First-principles data

## MgPtGa [#107]
GGA-PBEsol results
elastic constant C13: 84.49 GPa
elastic constant C33: 139.2 GPa
elastic constant C44: 80.23 GPa
Poisson's ratio (Hill average): 0.346

## BAl2N2As [#156]
SevenNet-0 (machine-learned potential) results
volume: 12.0 Å³ per atom

## C4H8N2O2Se [#2], +3% uniaxial strain along [010]
HSE06+D3 results
lattice constant a: 5.870 Å
lattice constant b: 7.335 Å
lattice constant c: 8.638 Å
density: 1.902 g/cm³
mean distance to the nearest neighbour: 1.168 Å
shortest distance from Se to its first shell of neighbours: 1.890 Å

## LiAcFeH6 [#156]
GGA-PBEsol results
remark: doubtful
mean electronic relative permittivity: 7.618
long-wavelength refractive index (mean over directions): 2.760

## Li2C2N2SeS [#6]
GGA-PBEsol results
volume: 21.7 Å³ per atom

## AgHg5Cu [#107]
HISS results
calculated band gap: 0.00 eV

## KTlO [#12], -2.4% uniaxial strain along [010]
GGA-PBEsol results
volume: 22.7 Å³ per atom
lab value: unstrained KTlO (C2/m): volume = 23.41 Å³/atom (diffraction)

## La3Ag2NiSn3 [P-62m]
HSE results
calculated band gap: 0.00 eV

## Ga2BN3 [#44], at 7.5 GPa
HSE results
calculated smallest direct gap: 4.320 eV
hole mass (harmonic mean over directions): 0.505 m_e

## NbAu [#123]
LDA results
density of states within about 0.2 eV of the Fermi level: 0.857 states/eV per atom
mean Fermi velocity: 5.444 10⁵ m/s

## CsVCl6 [F-43m]
MS-B86bl results
formation energy: -1.24 eV per atom

## CoInAlSe4 [#82]
HSE results
largest spin moment on one atom: 2.577 μB

## MgCdAgInS4 [#8], +3.6% shear strain between [001] and [010]
HSEsol results
onset of strong absorption (10 per μm): 3.741 eV
reflectance at 589 nm: 17.22 %
refractive index at 589 nm: 2.409
extinction coefficient at 589 nm: 0.139
refractive index at 193 nm: 2.373
extinction coefficient at 193 nm: 1.392

## MnAl2 [#123]
r²SCAN results
volume: 16.3 Å³ per atom

## RbIBr2 [R-3m], -1.2% uniaxial strain along [0001]
HSE results
volume: 55.7 Å³ per atom

## Zn2Ga2N2SO [#6]
r²SCAN results
formation energy: -0.80 eV per atom

## TiNi [P4/nmm]
r2SCAN+rVV10 results
calculated band gap: 0.00 eV
lab value: TiNi (phase not stated): band gap = 0 eV (metallic, no gap)

## ZnHg3S4 [P-43m]
LDA results
volume: 23.1 Å³ per atom

## Cu2MnHfS4 [#121], +2% biaxial strain in the (010) plane
r2SCAN+rVV10 results
hole mass (harmonic mean over directions): 1.377 m_e
largest spin moment on one atom: 4.356 μB

## CaPb4Te5 [I4/m]
GGA-PBEsol results
electron effective mass: 0.20 electron masses

## NaLaCo4O8 [#216]
CHGNet 0.3.0 (machine-learned potential) results
remark: without LO-TO splitting
highest zone-center phonon: 609 cm⁻¹

## orthorhombic Cu2GeSe3
EV93 results
density of states within about 0.2 eV of the Fermi level: 0.135 states/eV per atom

## Hg3Ga2O6 [#167]
HSE results
formation energy: -0.79 eV per atom

## CeYAu4In2 [#123]
MACE-MPA-0 (machine-learned potential) results
bulk modulus: 75 GPa

## Sc3Ni4Zn2 [C2/m]
GGA-PBEsol results
formation energy: -0.42 eV per atom

## TiSn2Te6 [#148]
r2SCAN+D3(BJ) results
density: 6.368 g/cm³
mean distance to the nearest neighbour: 2.821 Å
lattice constant a: 7.194 Å
lattice constant c: 18.34 Å
mean distance from the Te site to its 3 nearest neighbours: 2.910 Å

## D022 NbPd3 [I4/mmm]
TPSS results
density of states within about 0.2 eV of the Fermi level: 0.474 states/eV per atom
mean Fermi velocity: 4.535 10⁵ m/s

## Mn2Co21B6 [#225], +0.75% biaxial strain in the (001) plane
r²SCAN results
calculated band gap: 0.00 eV

## Sc2S2Te [#71], +1.5% biaxial strain in the (001) plane
r²SCAN results
electron effective mass: 0.72 electron masses

## c-BN, +1.2% shear strain between [110] and [001]
r²SCAN results
onset of strong absorption (10 per μm): 9.513 eV
reflectance at 589 nm: 12.74 %
refractive index at 589 nm: 2.110
extinction coefficient at 589 nm: 0.000
refractive index at 193 nm: 2.335
extinction coefficient at 193 nm: 0.000
lab value: unstrained BN (F-43m): refractive index = 2.1 (300 K, infrared)

## Mg8SeTe7 [#42], +0.75% biaxial strain in the (100) plane
GGA-PBEsol results
hole mass (harmonic mean over directions): 0.710 m_e
energy relative to the unstrained cell: 0.642 meV/atom
mean in-plane stress, positive in tension: 0.440 GPa

## NbRu2CoAl2 [Pmma]
LDA results
density of states within about 0.4 eV of the Fermi level: 0.391 states/eV per atom
largest spin moment on one atom: 0.000 μB